compound & space group & theory & remark & volume per atom [A^3/atom] & lab value \\
\hline
TmZn & Pm-3m & SCAN & - & 20.9 & volume 21.70 Å³/atom (diffraction) \\
wurtzite CdSe & - & RPBE & - & 31.0 & volume 28.05 Å³/atom (diffraction) \\
V2CAs & P63/mmc & vdW-DF-cx & - & 11.6 & - \\
K2SiO3 & P21/c & BLYP & it relaxed far from the starting structure & 18.4 & volume 16.80 Å³/atom (diffraction) \\